DFT (PBEsol) run on SnGeSi4 (P-1), -0.5% uniaxial strain parallel to [010] finished: lattice constant a = 6.903 Å, lattice parameter b = 6.875 Å, lattice constant c = 6.927 Å, mass density = 3.747 g/cc, mean distance to the closest neighbouring atom = 2.389 Å, minimum first-shell coordination distance d_min of Ge = 2.385 Å
DFT (PBE) run on rock-salt MgS (Fm-3m), at 5 GPa (remark: without LO-TO splitting) finished: highest phonon wavenumber at q = 0 (without LO–TO splitting) = 268 cm^-1; vs measured: MgS (Fm-3m) at ambient pressure: highest zone-centre phonon = 240 cm⁻¹ (infrared spectroscopy)
RPBE run on quartz-type gallium phosphate (remark: doubtful) finished: hole effective mass mh* harmonically averaged over directions = 6.023 m_0
DFT (PBE) run on InTlHg4Sr2 (R-3m) finished: frequency of the lowest Γ-point optical mode (negative values denote imaginary frequencies) = 27.82 cm^-1
TPSS run on HFeO2 (Pnma) (remark: doubtful: it includes the strain energy of another functional's geometry) finished: formation energy per atom = -1.1 eV per atom; vs measured: HFeO2 (goethite, Pnma): formation enthalpy = -558.98 kJ/mol (298 K)
DFT (PBEsol) run on Co5Ni2Cu (P3m1) finished: V/N = 11 A^3/atom
r2SCAN+D3(BJ) run on SnSSe (C2/m) finished: hole effective mass mh* harmonically averaged over directions = 0.494 m_0
DFT (PBEsol) run on AlB2-type calcium disilicide (P6/mmm) finished: electronic DOS in a window of about ±0.2 eV centered on the Fermi energy = 0.523 states/eV per atom, C11 = 86.96 GPa, C12 = 97.78 GPa, C13 = 30.82 GPa, C33 = 81.84 GPa, C44 = 45.34 GPa
DFT (PBEsol) run on Al4P2AsSb (P-42m) finished: formation energy per atom = -0.4 eV per atom
HSE06@PBE run on aluminum niobate (P-4m2), under an applied pressure of 4 GPa finished: calculated electronic band gap = 4.3 eV
HSE06@PBE run on rhombohedral antimony triiodide finished: calculated electronic band gap = 2.6 eV; vs measured: band gap = 2.2 eV
PBE+D3(BJ) run on Sn2PbBaO6 (Amm2), (001) in-plane biaxial strain of -0.5% finished: average electron effective mass = 0.24 m_0
EAM (force field) run on titanium aluminide (P-6m2), (0001) in-plane biaxial strain of -1% finished: V/N = 16 A^3/atom
EAM (force field) run on face-centered cubic gold finished: isotropic shear modulus μ (Hill approximation) = 30.07 GPa, E_Hill = 84.44 GPa, C11 = 168.8 GPa, C12 = 135.3 GPa, C44 = 44.50 GPa; vs measured: shear modulus = 28 GPa (hard), Young's modulus = 78.5 GPa (300 K), C11 = 186 GPa (fcc), C12 = 163.1 GPa (fcc, 300 K), C44 = 40 GPa (single crystal)
MACE-MPA-0+D3(BJ) (machine-learned potential) run on indium monosulfide (P63/mmc) finished: B0 = 38 GPa
DFT (PBEsol) run on TiFe (Pm-3m) finished: mass density = 6.933 g/cc, mean distance to the closest neighbouring atom = 2.527 Å, lattice constant a = 2.918 Å, average nearest-neighbor distance at the 8-coordinate Fe site = 2.527 Å; vs measured: density = 6.5 g/cm³ (298 K, as-cast), a = 2.978 Å (CsCl type, about 50 at% Fe)
DFT (PBEsol) run on CoRu2Mo (P-6m2) finished: V/N = 13 A^3/atom
DFT (PBEsol) run on BC8 germanium finished: electronic DOS in a window of about ±0.2 eV centered on the Fermi energy = 0.193 states/eV per atom, energy with respect to the hexagonal diamond structure = 95.03 meV per atom
rSCAN run on NbTaC2 (P-6m2) finished: electronic DOS in a window of about ±0.2 eV centered on the Fermi energy = 0.807 states/eV per atom, mean Fermi speed = 3.547 10⁵ m/s
PBE0 run on HfSiC2 (R3m) finished: calculated minimum vertical band gap = 2.749 eV
HSE06@PBE run on Cd2GeSiO6 (R3) finished: calculated minimum vertical band gap = 3.764 eV
r2SCAN+rVV10 run on ReWS4 (P-6m2) finished: electronic DOS in a window of about ±0.2 eV centered on the Fermi energy = 0.565 states/eV per atom
PW91 run on Al4CuRu (P4/nmm), (001) in-plane biaxial strain of -2% (remark: doubtful) finished: strain energy Es = 5.951 meV per atom
r2SCAN meta-GGA run on CdPb3S4 (Pmmm), (001) in-plane biaxial strain of -1% finished: lattice constant a = 4.070 Å, lattice parameter b = 5.830 Å, lattice constant c = 8.355 Å, mass density = 7.223 g/cc, mean distance to the closest neighbouring atom = 2.851 Å, minimum first-shell coordination distance d_min of Cd = 2.779 Å